{"compound": "C₇Si", "space_group": "P4̄3m", "method": "r2SCAN", "cell volume per atom [Å³ per atom]": 7}
{"compound": "HfPtSi", "space_group": "Pnma", "method": "PET-OMat-S+D3(BJ) (machine-learned potential)", "cell volume per atom [Å³ per atom]": 16, "expt.": "volume = 15.91 Å³/atom (diffraction)"}